[vdW-DF3-opt1] 2H-NbSe2 in P63/mmc, +2% uniaxial strain along [11-20]: mean atomic volume = 22.0 A^3/atom; vs measured: unstrained NbSe2 (P63/mmc): volume = 21.44 Å³/atom (diffraction)
[PET-OMat-S (machine-learned potential)] VCrFe4Pt18 in I4/mmm, tetragonal, (001) in-plane biaxial strain of -2.4% (remark: not the ground state): mean atomic volume = 14.6 A^3/atom
[r²SCAN] CuPdNi2Al2 in Amm2, orthorhombic: mean density of states in a window of roughly ±0.2 eV centred on E_F = 0.447 states/eV per atom
[GGA-PBEsol] ordered SnS0.2Te0.8 in R3m, rhombohedral, (11-20) in-plane biaxial strain of +1%: strain-induced change in total energy = 1.169 meV per atom, average in-plane stress (tensile positive) = 0.656 GPa
[rev-vdW-DF2] Nb2AgTe4 in P3m1: formation enthalpy = -0.32 eV/atom
[EAM (force field)] TaW6Al in P4/mmm, tetragonal: elastic stiffness coefficient c44 = 119.2 GPa, Poisson's ratio from the Hill-averaged bulk and shear moduli = 0.294, longitudinal sound velocity v_l (polycrystalline) = 4.805 km/s, speed of sound (shear waves, polycrystal) = 2.593 km/s, θ_D from elastic constants = 338.7 K
[HSE] LaZnHfAs3 in P21/m, +2.4% uniaxial strain along [001], other dimensions held: theoretical bandgap energy = 0.00 eV
[vdW-DF-cx] VCr7 in P4/mmm: mean density of states in a window of roughly ±0.2 eV centred on E_F = 0.589 states/eV per atom
[HSE06+D3] SrMgBi4O8 in Cm, monoclinic: theoretical bandgap energy = 3.00 eV
[BLYP] Ta4GaB in P4/mcc, tetragonal (remark: doubtful: it includes the strain energy of another functional's geometry): formation enthalpy = -0.32 eV/atom
[HSE] Rh4Fe in R-3m, rhombohedral: theoretical bandgap energy = 0.00 eV
[optB88-vdW] Sc6CN2 in C2/m, monoclinic: mean density of states in a window of roughly ±0.2 eV centred on E_F = 0.637 states/eV per atom